{"formula": "ScBiO₄ (scandium bismuth oxide)", "sg": "#15", "xc": "GGA-PBEsol", "E_form [eV per atom]": -1.99}
{"formula": "magnesium nitride chloride (Mg₂NCl)", "sg": "#194", "xc": "GW (G0W0@PBE)", "theoretical band gap [eV]": 3.81}
{"formula": "C49 TiSi2", "sg": "Cmcm", "xc": "OFR2", "density of states within about 0.2 eV of the Fermi energy [states/eV per atom]": 0.260}
{"formula": "W-Ti compound W₃Ti", "sg": "#225", "case": "in the unit cell of W₃Mo", "xc": "r²SCAN", "remark": "doubtful", "density of states within about 0.2 eV of the Fermi energy [states/eV per atom]": 0.781}
{"formula": "Ba₂FeH₆ (barium iron hydride)", "sg": "#225", "xc": "WC", "theoretical band gap [eV]": 0.94}
{"formula": "B2 CoFe", "sg": "#221", "case": "+2.4% equibiaxial strain in (110)", "xc": "r²SCAN", "density of states within about 0.2 eV of the Fermi energy [states/eV per atom]": 0.311, "average Fermi velocity [10⁵ m/s]": 6.936, "spin polarisation of the electronic states near the Fermi level [%]": -16.36, "highest spin moment of any atom [μ_B]": 3.134, "strain-induced change in total energy [meV/atom]": 15.95, "average in-plane normal stress (+ tensile, − compressive) [GPa]": 8.995, "observed": "unstrained CoFe (Pm-3m): ordered moment = 2.9 μB (for Fe, ordered alloy, neutron diffraction and magnetometer)"}
{"formula": "Cs₄Na₂Li₂TeSe₃", "sg": "#42", "xc": "PET-OMat-S (machine-learned potential)", "lowest zone-center optical phonon frequency (negative if imaginary) [cm⁻¹]": 29.74}
{"formula": "LuCuO₂ (lutetium copper oxide)", "sg": "#166", "case": "+1% equibiaxial strain in (101̄0)", "xc": "HSE06", "lowest zone-center optical phonon frequency (negative if imaginary) [cm⁻¹]": 113.6}
{"formula": "Sr-Cu-Zn compound Sr₂CuZn", "sg": "#160", "case": "uniaxial strain ∥ [112̄0]: +2.4%", "xc": "PET-MAD-S 1.6 (machine-learned potential)", "lowest zone-center optical phonon frequency (negative if imaginary) [cm⁻¹]": 69.29}
{"formula": "ZrPd2Cd", "sg": "Fm-3m", "xc": "r²SCAN", "compression modulus [GPa]": 147}
{"formula": "monoclinic hafnium oxide", "xc": "r2SCAN+SOC", "theoretical minimum direct band gap [eV]": 4.661, "observed": "smallest direct gap = 5.61 eV (monoclinic, powder, 300 K, diffuse reflectance)"}
{"formula": "Al2S2Te", "sg": "I41md", "xc": "PET-MAD-S 1.6 (machine-learned potential)", "lowest zone-center optical phonon frequency (negative if imaginary) [cm⁻¹]": 62.62, "mean κ_lat (T = 300 K) [W/mK]": 5.978, "lattice thermal conductivity perpendicular to the c axis at 300 K [W/mK]": 5.763, "lattice thermal conductivity κL along c at 300 K [W/mK]": 6.408, "isotopically pure lattice thermal conductivity κ_pure at 300 K, averaged over x, y and z [W/mK]": 6.115}